DFT results

DFT (LDA) gives a lanthanum-for-niobium substitution (La_{Nb}) in A15 Nb3Sn (Pm-3n, #223) (1 in every 24 substituted) (remark: doubtful: it includes the strain energy of another functional's geometry) a ΔE_sub of 1.69 eV.
optB88-vdW gives ZrRu2SiGe (I4mm, #107) (remark: doubtful: it includes the strain energy of another functional's geometry) a formation enthalpy of -0.50 eV per atom.
SevenNet-0 (machine-learned potential) predicts that a cadmium-for-chromium substitution (Cd_{Cr}) in A15 Cr3Ge (1 in every 24 substituted) has a ΔE_sub of 2.70 eV.
DFT-r2SCAN gives the (1 0 0) facet of LaSc2Rh9 (C2/m, #12) (thickness t = 12.6 Å) a work function Φ of 4.34 eV.
DFT-r2SCAN predicts that Y3MgZnGa (Cm, #8) has a B_0 of 59 GPa.
DFT-PBEsol predicts that a (0001) film of Ru2Co5 (about 14 Å thick ({111} on the underlying cubic axes), with Ir for the outermost Ru) has a calculated electronic band gap of 0.00 eV.
rev-vdW-DF2 predicts that Pb2GeBr6 (P-31m, #162) has a second-order elastic constant C44 of 6.04 GPa, a Poisson's ratio from the Hill-averaged bulk and shear moduli of 0.303 and an orientationally averaged effective hole mass (harmonic average) of 0.965 m_0.
mBEEF predicts that a zirconium-for-niobium substitution (Zr_{Nb}) in Nb2Ni (I4/mcm, #140) (1 in every 16 substituted) has a density of states within about 0.4 eV of the Fermi energy of 1.029 states/eV per atom.
Measurements on As2Se3 (P21/c) find a formation enthalpy of -85.9 kJ/mol (at 298 K, by fluorine combustion calorimetry). r2SCAN+D3(BJ) gives As2Se3 (C2/m) a formation enthalpy of -0.12 eV per atom.
DFT-PBEsol gives Ti5Mn4Fe (P4/mmm, #123) a magnetic moment of 0.23 Bohr magnetons per atom.
DFT-PBEsol gives the (1 0 0) facet of ZrPd2Al5 (I4/mmm, #139) (thickness t = 10.2 Å) a work function Φ of 4.51 eV.
HSEsol predicts that a neutral oxygen vacancy (V_{O}) (4-fold site) in BaH4O3 (Pmc21, #26) (32 atoms/cell) has a calculated largest gap near E_F of 6.108 eV and a calculated occupied-unoccupied gap of 6.108 eV.
DFT (LDA) gives Pb4O2SBr2 (C2/m) a m_e* of 0.28 m_0.
DFT-PBEsol gives Pb6Se5Te (C2/m) (remark: doubtful: the gap is so narrow that the bands may be inverted) an orientationally averaged effective hole mass (harmonic average) of 0.097 m_0.
DFT-r2SCAN predicts that an aluminum-for-gallium substitution (Al_{Ga}) (site 1 of 3) in In3Ga3As2Sb4 (Pmm2, #25) (1 in every 6 substituted) has a ΔE_sub of -0.07 eV.
DFT-r2SCAN predicts that Ir substituting for Co in Sc4CoAl3 (P4/mmm) (1 in 4) has a cell parameter a of 3.304 Å, a cell parameter along the c axis of 13.53 Å, an avg. dopant–NN distance (8 neighbors) of 2.788 Å and a per-atom volume change ΔV/V_0 of 0.234 %.
EAM (force field) gives W2Al5 (P4/mbm, #127) a lowest optical-branch frequency at the BZ center (negative for an imaginary mode) of 37.17 cm-1.
DFT-r2SCAN gives LaAu6Si2 (P4/mmm, #123) a density of states within about 0.4 eV of the Fermi energy of 0.339 states/eV per atom.
r2SCAN+SOC gives the (1 1 0) facet of TiWN (I41md, #109) (thickness t = 4.5 Å) a surface formation energy of 3.03 J/m^2.
DFT-HSE06 gives Bi substituting for Ag in α-AgGaO2 (R-3m) (1 in 13) a cell parameter a of 3.000 Å, a cell parameter along the c axis of 18.76 Å, an avg. dopant–NN distance (2 neighbors) of 2.271 Å and a per-atom volume change ΔV/V_0 of 1.235 %.
DFT-HSE06 predicts that NiAlP (F-43m, #216) has a density of states within about 0.2 eV of the Fermi energy of 0.110 states/eV per atom.
DFT (LDA) predicts that Ca substituting for Mg in Sr3Mg2Cu2As4 (P-3m1) (1 in 8) has a calculated largest gap near E_F of 0.404 eV and a calculated occupied-unoccupied gap of 0.404 eV.
r2SCAN+SOC gives MgAuZn2 (I-4m2) a density of states within about 0.2 eV of the Fermi energy of 0.230 states/eV per atom and a mean Fermi speed of 11.06 10⁵ m/s.
DFT-r2SCAN gives the (100) surface of Cu2InAlS2Se2 (C2) (5.5 Å film) an electron affinity (EA) of 3.61 eV.